We ran r²SCAN on Si2C3 (R3m) (at 9 GPa) and found that its volume per atom is 9.0 Å³/atom.
When defect chalcopyrite HgIn2Te4 is calculated with HSE06@PBE, the calculated lowest direct bandgap is 1.144 eV. Experimentally, it has a band gap of 0.86 eV (defect chalcopyrite, 298 K, structure assignment uncertain).
We ran rigid-ion Morse (force field) on Ba2SrSn3O9 (P4/mmm) and found that its frequency of the lowest Γ-point optical mode (negative values denote imaginary frequencies) is 81.60 cm⁻¹.
We ran PBEsol on a two-dimensional structure of BiSbCl6 and found that its E_vac − E_CBM is 4.33 eV.
When VMoS5 (I4mm) is calculated with revPBE, the electronic density of states near the Fermi level (within about 0.2 eV) is 0.677 states/eV per atom.
We ran LDA on AlB2-type YB2 (P6/mmm) and found that its volume per atom is 11.5 Å³/atom. In the lab, YB2 (P6/mmm) shows a volume of 11.98 Å³/atom (diffraction).
When SC16 gallium arsenide (Pa-3) is calculated with r²SCAN, the volume per atom is 21.1 Å³/atom. In the lab, GaAs (F-43m) shows a volume of 22.59 Å³/atom (diffraction).
We ran PBE on ordered Zr0.25Ti0.75Si0.5Ge0.5 (Pm) (at 12 GPa) and found that its electronic density of states near the Fermi level (within about 0.2 eV) is 0.371 states/eV per atom.
We ran HSE06@PBE on Hf2ZrS6 (P-3m1) (+1.5% shear strain between [11-20] and [1-100]) and found that its calculated E_gap is 1.66 eV.
We ran PBE on ordered In0.875Al0.125P0.25As0.75 (Pm) (at 2 GPa) and found that its cell length a is 8.494 Å, its b-axis lattice constant is 4.243 Å, its lattice constant c is 11.97 Å, its ρ_calc is 5.165 g/cm^3, its avg. NN distance r_NN is 2.558 Å and its shortest center-to-vertex distance in the In coordination polyhedron is 2.547 Å.
We ran PBE+D2 on SbBN2 (P3m1) (remark: doubtful: it includes the strain energy of another functional's geometry) and found that its formation enthalpy is 0.44 eV atom⁻¹.
When ordered SnZr0.5Ti0.5O3 (P4mm) is calculated with rSCAN (remark: doubtful), the conduction-band effective mass is 1.22 m₀.
We ran PBE on ordered Ga0.5Al0.5As0.5Sb0.5 (Pmm2) (-3% biaxial strain in the (001) plane, other dimensions held) (remark: without LO-TO splitting) and found that its highest Γ-point phonon frequency is 359 cm⁻¹.
We ran WC on ordered Cd0.25Zn0.75O (P1) (P1 order with 42% unlike pairs) and found that its volume per atom is 12.8 Å³/atom.
We ran PBEsol on ordered Ta0.5Nb0.5S4 (P422) (+3.6% shear strain between [100] and [001]) and found that its electronic density of states near the Fermi level (within about 0.2 eV) is 0.247 states/eV per atom, its E_strain is 3.113 meV per atom and its shear stress τ is 1.528 GPa.
When half-Heusler MgAuSn is calculated with SCAN, the volume per atom is 21.6 Å³/atom. In experiments on MgAuSn (F-43m), the volume is 21.95 Å³/atom (diffraction).